[r2SCAN+rVV10+SOC] La2PtN2 [I4/mmm, No. 139], (001) surface plane, thickness t = 12.6 Å: surface energy = 1.6 J/m2
[HSE06] YAlO3 [Pnma], C substituting for O (5-fold site), 1 in 24: theoretical widest gap near the Fermi level = 2.907 eV, theoretical gap between filled and empty levels = 2.434 eV, net spin moment of the cell = 2 μB, largest spin moment on one atom = 1.055 μB
[HISS] frankdicksonite (BaF2): shear modulus (Hill average) = 26.99 GPa, Young's modulus (Hill average) = 70.56 GPa, elastic constant C11 = 96.29 GPa, elastic constant C12 = 43.29 GPa, elastic constant C44 = 27.33 GPa, Poisson's ratio (Hill average) = 0.307; vs measured: shear modulus = 25 GPa, Young's modulus = 65.6 GPa (295 K, Hill average of single-crystal elastic constants), C11 = 90.1 GPa (fluorite, single crystal), C12 = 40.6 GPa (fluorite, single crystal), C44 = 25.3 GPa (293 K), Poisson's ratio = 0.309 (298 K, adiabatic, Hill average of single-crystal elastic constants, ultrasonic)
[HSE06] Ti5Nb [Amm2], (010) surface, 6.5 Å film: density of states within about 0.2 eV of the Fermi level = 0.888 states/eV per atom
[r2SCAN+D3(BJ)] ZrSn4S4Se6 [P3m1, No. 156], neutral S vacancy (site 3 of 4), 45 atoms/cell: mean outward shift of the defect site's first shell of neighbours = 0.104 Å, largest shift of a host atom = 0.613 Å
[r2SCAN] TiO2-II [Pbcn]: theoretical band gap = 3.0 eV; vs measured: TiO2 (Pbcn): band gap = 3.18 eV (powder, nanostructure, valence-loss EELS and UV-VIS diffuse reflectance)
[r2SCAN+D3(BJ)] In3Sn3Se8 [R-3m]: density of states within about 0.4 eV of the Fermi level = 0.377 states/eV per atom
[r2SCAN] CoNiZn2 [Fm-3m, No. 225], (110) surface plane, thickness t = 6.0 Å: net moment = 0.4 μB/atom
[MS2] rhombohedral As2Te3, atomically thin sheet, 3 monolayers: ionization energy = 4.8 eV
[HSE06] BaCa2Ti3F18 [Immm, No. 71]: theoretical band gap = 6.8 eV
[PBEsol+DMFT] CoPO4 [Pnma] (remark: not the ground state): largest lasting moment of a d shell in the paramagnet = 3.734 μB, largest instantaneous moment of a d shell = 3.764 μB
[r2SCAN] α-GeTe [R3m], Nb substituting for Ge, 1 in 27: substitution energy = 0.3 eV